When SnH3BCl5NSi (space group P21/m) is calculated with rVV10, the electron effective mass m* is 0.66 m₀. We ran LDA+SOC on NpS (space group Fm-3m) and found that its net magnetization is 1.33 μ_B/atom. When sodium lanthanum titanate (NaLaTi₂O₆) (space group P4/mmm, no. 123) (at 10 GPa) is calculated with B3LYP, the calculated E_g (direct) is 4.022 eV. We ran rev-vdW-DF2 on Mg₂CdGeS₄ (space group Cm, no. 8) and found that its DOS near E_F (about ±0.2 eV) is 0.025 states/eV per atom. Measurements on MoSi2 (I4/mmm) find a volume of 13.42 Å³/atom (diffraction). When MoSi2 (space group P4/mmm) is calculated with WC, the V/N is 15.7 A^3/atom. When InGeTe₃ (space group P3̄1m, no. 162) (+1% biaxial strain in the (0001) plane) is calculated with N12-SX, the calculated E_g (direct) is 1.277 eV. When FeTi₂Si₂ (space group Immm, no. 71) is calculated with GGA-PBEsol, the DOS near E_F (about ±0.2 eV) is 0.720 states/eV per atom, the Hill-averaged shear modulus G_H is 110.7 GPa, the aggregate Young's modulus Y (VRH) is 276.0 GPa, the Poisson's ratio (Voigt–Reuss–Hill average) is 0.247, the longitudinal sound velocity v_l (polycrystalline) is 8.037 km s⁻¹ and the aggregate shear-wave velocity V_S is 4.660 km s⁻¹. We ran MACE-MPA-0+D3(BJ) (machine-learned potential) on ordered CdAl₀.₅In₁.₅Se₄ (space group R3̄m, no. 166) and found that its heat of formation is -0.61 eV/atom. We ran GGA-PBEsol on BaSiV₂O₈ (space group P3̄m1, no. 164) and found that its Hill-averaged shear modulus G_H is 45.13 GPa, its aggregate Young's modulus Y (VRH) is 115.5 GPa, its C11 is 189.9 GPa, its C12 is 93.73 GPa and its C13 is 42.04 GPa. We ran LDA on bismuth dioxide (BiO₂) (space group C2/c, no. 15) (+2% biaxial strain in the (001) plane) (remark: doubtful) and found that its direction-averaged hole mass m_h (harmonic mean) is 1.981 m₀. We ran HSE12 on RuCl₂F₆ (space group R3̄, no. 148) and found that its maximum site-projected spin moment is 2.310 Bohr magnetons. When BaCaHgAs₂ (space group Cmc2₁, no. 36) is calculated with r²SCAN, the calculated E_g (direct) is 0.529 eV. Measurements on unstrained Ru2B3 (P63/mmc) find a volume of 9.36 Å³/atom (diffraction). When Ru₂B₃ (space group P6₃/mmc, no. 194) (+1% biaxial strain in the (11-20) plane) is calculated with r²SCAN, the V/N is 9.5 A^3/atom. When YLuCr2O8 (space group I-4m2) (spins alternating (001) planes) is calculated with optB86b-vdW, the net magnetization is 0.00 μ_B/atom. When samarium oxyfluoride (SmOF) (space group P4/nmm, no. 129) is calculated with HSE, the net magnetization is 1.67 μ_B/atom. When C₄H₁₀N₄O₂ (space group P2₁/c, no. 14) is calculated with r²SCAN+D3(BJ) (remark: doubtful), the direction-averaged hole mass m_h (harmonic mean) is 5.171 m₀. As measured, unstrained NbRu3 (phase not stated) has a band gap of 0 eV (a metal, no gap). We ran PBEsol+DMFT on L12 NbRu₃ (+2.4% uniaxial strain along [110]) and found that its calculated bandgap energy is 0.00 eV. We ran r²SCAN on LiScSeTe (space group R3m) and found that its calculated E_g (direct) is 1.892 eV. We ran r²SCAN on La₂Ru₂CPb₂ (space group C2/m, no. 12) (at 0.5 GPa) and found that its a is 12.00 angstrom, its unit-cell parameter b is 4.370 angstrom, its c lattice constant is 7.708 angstrom, its mass per unit volume is 9.356 g/cm³, its nearest-neighbor distance averaged over all atoms is 2.382 angstrom and its shortest C–neighbor distance in the first coordination shell is 1.855 angstrom. When HfFeMg₄ (space group F4̄3m, no. 216) is calculated with HSE (remark: not the ground state), the maximum site-projected spin moment is 3.380 Bohr magnetons. When VFeCoPt (space group Pmmm, no. 47) is calculated with GGA-PBEsol (remark: doubtful), the DOS near E_F (about ±0.2 eV) is 0.595 states/eV per atom, the average v_F is 3.213 10⁵ m/s, the near-E_F spin polarization is -53.74 %, the Hill-averaged shear modulus G_H is 145.9 GPa, the aggregate Young's modulus Y (VRH) is 362.0 GPa and the maximum site-projected spin moment is 2.063 Bohr magnetons. We ran SG4 on ordered Mg₀.₂Hg₀.₈Se₀.₄Te₀.₆ (space group I4̄m2, no. 119) and found that its calculated bandgap energy is 0.00 eV. When RbCrVCl₆ (space group P312, no. 149) is calculated with HSE, the net magnetization is 0.67 μ_B/atom. We ran r²SCAN on lead zirconate (PbZrO₃) (space group P2₁/m, no. 11) (remark: doubtful) and found that its electron effective mass m* is 0.63 m₀. When ZrNbMn₂Ge₂ (space group P4mm, no. 99) (on the lattice of ZrNbV2Ge2) is calculated with LDA, the net magnetization is 0.70 μ_B/atom. We ran r²SCAN+rVV10 on Ni₄In (space group Imma, no. 74) and found that its DOS near E_F (about ±0.2 eV) is 0.760 states/eV per atom, its near-E_F spin polarization is -42.82 % and its maximum site-projected spin moment is 0.510 Bohr magnetons. We ran TM on HfTi5Fe4Cu2 (space group I4/mmm) and found that its DOS near E_F (about ±0.4 eV) is 0.739 states/eV per atom. When KTlBr₂ (space group R3̄m, no. 166) (on the lattice of KTlI2) is calculated with GGA-PBEsol, the compression modulus is 6 GPa. When K₂CaTa₂O₇ (space group I4/mmm, no. 139) is calculated with DD-RSH-CAM, the calculated bandgap energy is 5.17 eV. We ran r²SCAN on sodium hexafluoroiridate(IV) (Na₂IrF₆) (space group P3̄1m, no. 162) (at 15 GPa) and found that its nearest-neighbor distance averaged over all atoms is 1.957 angstrom, its shortest Ir–neighbor distance in the first coordination shell is 1.916 angstrom and its maximum first-shell Ir–neighbour separation r_max is 1.916 angstrom. We ran HSE on PbMnWO6 (space group P312) and found that its maximum site-projected spin moment is 2.959 Bohr magnetons. When NbW₂Mo₃Co₇ (space group R3m, no. 160) (-3.6% biaxial strain in the (0001) plane) is calculated with GGA-PBEsol, the DOS near E_F (about ±0.4 eV) is 1.189 states/eV per atom, the maximum site-projected spin moment is 0.000 Bohr magnetons, the strain energy E_s is 65.24 meV per atom and the average in-plane stress (tensile positive) is -23.44 GPa.